{"formula": "TiTa2Si3C6", "sg": "#156", "xc": "MACE-MPA-0 (machine-learned potential)", "energy of formation [eV per atom]": -0.06}
{"formula": "Ti2SiC", "sg": "R3m", "xc": "r2SCAN", "energy of formation [eV per atom]": -0.85}
{"formula": "ZnAuTi", "sg": "#194", "xc": "MACE-MPA-0 (machine-learned potential)", "lowest optical phonon at the zone centre (negative if imaginary) [cm⁻¹]": -49.63}
{"formula": "2H-ZnS", "case": "+1% biaxial strain in the (10-10) plane", "xc": "CHGNet 0.3.0+D3(BJ) (machine-learned potential)", "energy relative to the unstrained cell [meV/atom]": 1.285, "mean in-plane stress, positive in tension [GPa]": 0.996}
{"formula": "Te4As3PI4", "sg": "P3m1", "case": "+1.6% uniaxial strain along [1-100]", "xc": "ωB97X", "computed band gap [eV]": 4.76}
{"formula": "TiRh4", "sg": "I4/mmm", "xc": "MACE-MPA-0 (machine-learned potential)", "lowest optical phonon at the zone centre (negative if imaginary) [cm⁻¹]": 77.92}
{"formula": "InAlSb2", "sg": "Pmmn", "xc": "PBEsol", "lattice constant a [Å]": 3.217, "lattice constant b [Å]": 5.819, "lattice constant c [Å]": 10.52, "density [g/cm³]": 6.497, "mean distance to the nearest neighbour [Å]": 2.913}
{"formula": "ScGaN2", "sg": "P3m1", "case": "-3% uniaxial strain along [1-100]", "xc": "PET-MAD-S 1.6 (machine-learned potential)", "lowest optical phonon at the zone centre (negative if imaginary) [cm⁻¹]": 141.7}
{"formula": "CdIn2F4", "sg": "#139", "xc": "r2SCAN+rVV10", "remark": "without LO-TO splitting", "top optical phonon [cm⁻¹]": 369}
{"formula": "CsB3S5", "sg": "P1", "xc": "r2SCAN", "remark": "without LO-TO splitting", "top optical phonon [cm⁻¹]": 960}
{"formula": "BaRh2Si", "sg": "R-3m", "xc": "r2SCAN+rVV10", "energy of formation [eV per atom]": -0.62}
{"formula": "Sc3Si", "sg": "#194", "xc": "LDA", "computed band gap [eV]": 0.00}
{"formula": "ordered Cs0.5K0.5CdAs0.5P0.5", "sg": "#12", "xc": "vdW-DF2", "remark": "doubtful: it includes the strain energy of another functional's geometry", "energy of mixing from CsKCd2P2 and CsKCd2As2 in the P-3m1 structure [meV/atom]": 2.093}
{"formula": "KRbSe", "sg": "#62", "xc": "HSE12s", "hole mass (harmonic mean over directions) [m_e]": 1.578, "shear modulus (Hill average) [GPa]": 8.96, "Young's modulus (Hill average) [GPa]": 22.94, "highest zone-centre vibration of the computed cell [cm⁻¹]": 145.1, "Poisson's ratio (Hill average)": 0.280, "longitudinal speed of sound in a polycrystal [km/s]": 3.079}
{"formula": "CuSn4", "sg": "Ccce", "case": "-1% uniaxial strain along [010]", "xc": "PET-MAD-S 1.6 (machine-learned potential)", "remark": "doubtful", "volume [Å³ per atom]": 24.8}
{"formula": "Pd2NiIr3Sc6", "sg": "#65", "xc": "r2SCAN", "volume [Å³ per atom]": 16.9}
{"formula": "ZrSrO3", "sg": "#161", "case": "on the lattice of CaZrO3", "xc": "SCAN", "computed band gap [eV]": 4.52}
{"formula": "Sn2Rh", "sg": "#140", "xc": "HSE06", "density of states within about 0.4 eV of the Fermi level [states/eV per atom]": 0.303}
{"formula": "AlGaNb2O8", "sg": "Cm", "xc": "r2SCAN", "density [g/cm³]": 4.692, "mean distance to the nearest neighbour [Å]": 1.873, "lattice constant a [Å]": 12.30, "lattice constant b [Å]": 3.785, "lattice constant c [Å]": 6.552, "β of the conventional cell [°]": 107.8}
{"formula": "Ga2Cd3", "sg": "#164", "xc": "WC", "density of states within about 0.2 eV of the Fermi level [states/eV per atom]": 0.328}
{"formula": "NaScO2", "sg": "R-3m", "case": "at 12 GPa", "xc": "r2SCAN", "remark": "without LO-TO splitting", "top optical phonon [cm⁻¹]": 778}
{"formula": "BeAgVO4", "sg": "I-4", "xc": "r2SCAN", "remark": "without LO-TO splitting", "top optical phonon [cm⁻¹]": 902}
{"formula": "Zr2CaSO8", "sg": "#65", "xc": "r2SCAN", "mean electron mass [electron masses]": 0.90}
{"formula": "Sn4PbSeTe4", "sg": "#107", "xc": "optB88-vdW", "volume [Å³ per atom]": 34.3}
{"formula": "ordered In0.25Ga0.75P0.5Sb0.5", "sg": "#6", "xc": "r2SCAN-L", "density of states within about 0.2 eV of the Fermi level [states/eV per atom]": 0.026}
{"formula": "W3Ti5", "sg": "#65", "xc": "PET-MAD-S 1.6 (machine-learned potential)", "bulk modulus [GPa]": 161}
{"formula": "Ru2GeGa", "sg": "P4/mmm", "xc": "PBEsol", "resistivity times mean free path, ρλ (mean over directions) [10⁻¹⁶ Ω m²]": 7.980, "resistivity times mean free path, ρλ (in the basal plane) [10⁻¹⁶ Ω m²]": 7.941, "resistivity times mean free path, ρλ (along c) [10⁻¹⁶ Ω m²]": 8.057, "Poisson's ratio (Hill average)": 0.337, "longitudinal speed of sound in a polycrystal [km/s]": 5.681, "transverse speed of sound in a polycrystal [km/s]": 2.818}
{"formula": "ZrMoN2", "sg": "P312", "xc": "PET-OMat-S (machine-learned potential)", "lowest optical phonon at the zone centre (negative if imaginary) [cm⁻¹]": 77.30}
{"formula": "ordered In0.6Ga0.4As0.2Sb0.8", "sg": "#160", "case": "-2.25% uniaxial strain along [0001]", "xc": "r2SCAN", "volume [Å³ per atom]": 30.9}
{"formula": "MgPb3SeTe3", "sg": "R3m", "xc": "WC", "remark": "doubtful: it includes the strain energy of another functional's geometry", "energy of formation [eV per atom]": -0.36}
{"formula": "tetragonal scheelite VBiO4", "sg": "#88", "measured": "VBiO4 (monoclinic, C2/c): highest zone-centre phonon = 825 cm⁻¹ (powder, Raman spectroscopy)", "xc": "PET-MAD-S 1.6 (machine-learned potential)", "remark": "without LO-TO splitting", "top optical phonon [cm⁻¹]": 790}
{"formula": "MnLaSi3", "sg": "#107", "xc": "r2SCAN", "remark": "without LO-TO splitting", "top optical phonon [cm⁻¹]": 395}